PBEsol+DMFT gives trigonal HfTiBr3Cl3 in P31m (1/1 superlattice) a theoretical energy gap of 0.00 eV.

PET-OMat-S (machine-learned potential) predicts that tetragonal Ru2Co2Cu2AlGa in P4mm (2/2 superlattice) has a volume of 12.5 Å3/atom.

PET-OMat-S (machine-learned potential) gives orthorhombic La2VWN4 in Pmmm (3/3 superlattice) a volume of 14.1 Å3/atom.

PBEsol predicts that tetragonal Mo4IrRhCo2 in P4/mmm (1/1 superlattice) has a theoretical energy gap of 0.00 eV.

r2SCAN gives orthorhombic MgGeSbAs in I212121 (3/3 superlattice) a volume of 27.8 Å3/atom.

MS-PBEl predicts that LuScSe2 in P-3m1 (4 + 4 superlattice) (remark: doubtful: the k-mesh, or the interpolation on it, may be too coarse) has an electronic density of states near the Fermi level (within about 0.4 eV) of 0.410 states/eV per atom.

HSE06 gives trigonal V4C2SnGe in P-3m1 (2/2 superlattice) (remark: doubtful: it includes the strain energy of another functional's geometry) a formation energy from the elements of -0.50 eV per atom.

rev-vdW-DF2 gives a sheet of ZrSeHI (parallel bilayer, Se-on-Zr stacking) (remark: doubtful) a conduction band minimum below the vacuum level of 2.89 eV.

B3LYP gives tetragonal AgGaSeS in P-4m2 (2/2 superlattice) a theoretical energy gap of 1.47 eV. In the lab, AgGaSeS (alloy, I-42d) shows a band gap of 2.33 eV (nanostructure, UV-vis absorption edge extrapolation).

PBEsol predicts that monoclinic Sr2Ag2Bi2Se3S3 in Pm (1/1 superlattice) (remark: doubtful) has a harmonic average of the effective mass of holes over crystal directions of 1.242 m0.

r2SCAN predicts that hexagonal Cr6SnGe in P-6m2 (1/1 superlattice) has an electronic density of states near the Fermi level (within about 0.4 eV) of 1.031 states/eV per atom.

MS-B86bl gives tetragonal V6GaNi in P-4m2 (2/2 superlattice) an electronic density of states near the Fermi level (within about 0.4 eV) of 1.212 states/eV per atom.

HISS+SOC predicts that a sheet of Co2AsTe2 (two layers, parallel, Te over Te) (remark: doubtful) has a vacuum work function of 5.27 eV.

r2SCAN+rVV10 gives Zr2CoNiGe2 in Pmc21 (1 + 1 superlattice) an electronic density of states near the Fermi level (within about 0.4 eV) of 0.627 states/eV per atom.

r2SCAN gives monoclinic SrEuCa2Mg2P2As2 in Cm (1/1 superlattice) an electronic density of states near the Fermi level (within about 0.4 eV) of 0.763 states/eV per atom, a spin polarisation near the Fermi level of 98.06 % and a highest spin magnetic moment among all atomic sites of 6.541 μB.

LDA predicts that orthorhombic Mn2FeIr2CoAlGa in Pmm2 (1/1 superlattice) has a highest spin magnetic moment among all atomic sites of 2.940 μB.

PET-OMat-S (machine-learned potential) gives Hf4RuRh3 in Amm2 a bulk modulus B of 178 GPa.

r2SCAN predicts that orthorhombic Ta5V5Ru2 in Pmmm (1/1 superlattice) has a formation energy from the elements of -0.16 eV per atom.

SCAN+rVV10 gives orthorhombic BaCuSi2 in Cmcm (remark: doubtful: it includes the strain energy of another functional's geometry) a formation energy from the elements of -0.29 eV per atom.

revTPSS gives InAl2NP2 in P3m1 a volume of 18.8 Å3/atom.

SevenNet-0 (machine-learned potential) predicts that orthorhombic Mo4Rh2CoNi in Pmm2 (1/1 superlattice) has a formation energy from the elements of -0.16 eV per atom.

SevenNet-0 (machine-learned potential) predicts that orthorhombic CrMnP2 in Pmn21 has a bulk modulus B of 137 GPa.

r2SCAN predicts that triclinic Ag2SnAsSe2S2 in P1 (1/1 superlattice) has a volume of 22.2 Å3/atom.

MACE-MPA-0 (machine-learned potential) predicts that ScAlO3 in Pm-3m has a formation energy from the elements of -3.00 eV per atom.